ZrSnSe4 in P-4m2, No. 115 by DFT-PBE -> atomic volume 25.8 Å^3/atom
Ti2P2As3I3 in Cm, No. 8, under uniaxial strain of -3% in the [010] direction by PBE+D3(BJ) -> atomic volume 24.0 Å^3/atom
ordered Si0.5Ge0.5 in R-3m, No. 166, (11-20) plane strained biaxially by -1% by Tersoff (force field) (remark: without LO-TO splitting) -> highest Γ-point phonon frequency 515 cm^-1 [expt.: Si0.5Ge0.5 (diamond-type random alloy, Fd-3m): highest zone-centre phonon = 490 cm⁻¹ (film, 300 K, Raman scattering)]
GaAgO2 in P63/mmc, on the lattice of ScAgO2 by HSE03 -> computed minimum direct energy gap 2.536 eV [expt.: unstrained GaAgO2 (β, Pna21): band gap = 2.1 eV]
YIn2N3 in P-3m1, No. 164, keeping the YSc2N3 lattice by DFT-PBE (remark: without LO-TO splitting) -> highest Γ-point phonon frequency 605 cm^-1
ordered Hg0.125Zn0.875Te in Pm, No. 6, (010) plane strained biaxially by +3% by DFT (r2SCAN) -> longest Zn bond length in the first coordination shell 2.737 Å, lattice strain Δd/d0 of the (010) planes -1.983 %
Cu3Au-type Pd3Mn by DFT-PBEsol -> DOS within ~0.2 eV of EF 0.946 states/eV per atom, spin polarisation near the Fermi level -14.40 %, largest local spin magnetic moment μ_spin 4.108 μB [expt.: Pd3Mn (tetragonal, I4/mmm): ordered moment = 4.1 μB (for Mn, 77 K)]
CsLaS2 in R-3m, No. 166, [0001]–[1-100] shear strain: +3% by DFT-PBE -> mean nearest-neighbor separation 3.060 Å, minimum distance from La to its nearest neighbors 2.916 Å, longest La bond length in the first coordination shell 2.936 Å
Na2TaNbO6 in P4/mmm, +2.4% uniaxial strain along [110] by DFT (LDA) -> average Poisson strain -0.725 %
C14 Be2Cr, (10-10) plane strained biaxially by -0.8% by DFT-PBE (remark: doubtful) -> atomic volume 8.7 Å^3/atom
KLaTi2O6 in Fm-3m by DFT (r2SCAN) -> computed minimum direct energy gap 2.189 eV
Nb2CAs MAX phase in P63/mmc by MACE-MPA-0 (machine-learned potential) -> min. optical phonon freq. at Γ (imag. as negative) 83.31 cm^-1